First-principles data

Compound	Symmetry	Case	Functional	Remark	Result	experiment
RhIr2Sn3	No. 194	-	r2SCAN	-	K0 162 GPa	-
Hf3SiO8	No. 121	-	HSE06	-	theoretical band-gap energy 6.32 eV	-
NaCl-type ThN	-	-	r2SCAN	-	vF (rms) 7.54 10⁵ m/s; Drude plasma frequency for E ∥ a 6.70 eV; plasma frequency ωp along b 6.70 eV; Drude plasma frequency for E ∥ c 6.70 eV	-
NaAg3Ti2Se6	No. 8	-	r2SCAN+rVV10	-	D_calc 5.62 g/cm³; E_compound − E_competing phases 69 meV atom⁻¹; crystal binding energy relative to isolated atoms 3.86 eV per atom	-
Mg2SbN (1 0 -1)	No. 10	-	r2SCAN	-	γ_surf 0.41 J/m^2	-
ZnBe2Te3	No. 186	-	r2SCAN	-	atomic volume 24.6 Å3/atom	-
YSiTe3	No. 148	-	r2SCAN+rVV10	with a line 78% as strong at 144 cm⁻¹	frequency of the most intense Raman mode above 50 cm⁻¹ 112 cm^-1	-
Sc5O4N	No. 87	spin-orbit: if heavy	anisotropic Eliashberg theory in r2SCAN	-	Tc (anisotropic Eliashberg, r2SCAN, any SOC correction included) 6.6 K	-
NaGaI4	I-4	-	HSE06	-	theoretical band-gap energy 4.07 eV	-
Ba6Pb10Zr5O16Se4S6	No. 139	-	r2SCAN with the gap of HSE06, with independent particles	-	extinction coefficient k of the film at 365 nm 2.51; n (film, λ = 365 nm) 3.36	-
Ca3Y9Al18CrSiO48	No. 1	-	r2SCAN+U	-	modulus of rigidity (G) 107 GPa; Young's modulus E 267 GPa	-
Ag2ZnTiTe4	No. 121	temperature: 600, bands: hse06, carriers: holes, doping: 19	perturbation theory (r2SCAN)	-	ε∞ (AMSET input) 10.6	-
Ba2SrNi3O9	No. 167	temperature: 300	derived from AMSET without the carriers' screening of phonons (r2SCAN's bands fitted to HSE06's, with spin-orbit coupling), and from the phonons' Boltzmann equation (r2SCAN+U+rVV10)	-	n-type zT_max at 600 K with κ_lat extrapolated from 300 K 0.15	-
gamma-Mg2GeO4	-	-	r2SCAN	-	K0 177 GPa	bulk modulus 179 GPa (spinel, single crystal, 298 K, adiabatic)
Y4Ni3HfO14 (10-11)	No. 166	no spin	r2SCAN+U	may be polar	γ_surf 1.49 J/m^2	-
Mg3Zr12N16	No. 166	-	r2SCAN	-	smallest principal plasma frequency ħω_p 1.39 eV; second-largest principal plasma energy ħω_p as a fraction of the largest 1; solar absorption efficiency of a flat surface 64 %; light transmittance τv of a layer of thickness 10 nm under daylight illumination 63 %; negative of the ratio of the real to the imaginary part of the permittivity at 633 nm 0.00; reflectance at 633 nm 28 %	-
LuVO3 perovskite	-	-	r2SCAN+U	-	largest local moment 1.52 μB; saturation magnetic polarisation Js 0.43 T; energy advantage of parallel spin alignment over the best alternative arrangement 5 meV per magnetic atom	ordered moment 1.2 μB (single crystal, for V, single-crystal neutron diffraction and spherical neutron polarimetry)
Sc2Sb3Te	P4mm	(101) surface	r2SCAN	-	γ_surf 0.46 J/m^2	-
HfTi2B6	No. 166	-	r2SCAN+rVV10	-	formation energy from the elements -1.09 eV per atom	-
Sc6MoO12	R-3	-	r2SCAN	-	aa component of the lattice thermal conductivity tensor at 300 K (BTE with r2SCAN force constants) 4.32 W m-1 K-1; r2SCAN lattice thermal conductivity κL in the b direction at 300 K from the phonon Boltzmann equation 4.32 W m-1 K-1; κph ∥ c (300 K, BTE, r2SCAN) 5.77 W m-1 K-1; phonon mean-free-path at a normalised accumulated thermal conductivity of 0.5 at 300 K (Peierls–Boltzmann equation, r²SCAN) 30.0 nm; directionally averaged lattice thermal conductivity κl at 300 K for a monoisotopic composition (Peierls–Boltzmann equation, r2SCAN) 4.81 W m-1 K-1; four-phonon scattering fraction for heat-carrying modes at 300 K from the Boltzmann transport equation with r2SCAN 13.5 %	-
zircon-type ZrSiO4	-	-	r2SCAN with the gap of HSE06, with independent particles	-	highest principal refractive index n_max (λ → ∞) 1.93; Wemple–DiDomenico oscillator energy 11.2 eV	-
Cs2HgCl4	P21212	-	r2SCAN+rVV10	-	K0 9 GPa	-
AuSbTe3	No. 166	-	r2SCAN+D4	-	formation energy from the elements -0.05 eV per atom	-
Rb2Se2O7	C2/c	-	r2SCAN	-	K0 22 GPa	-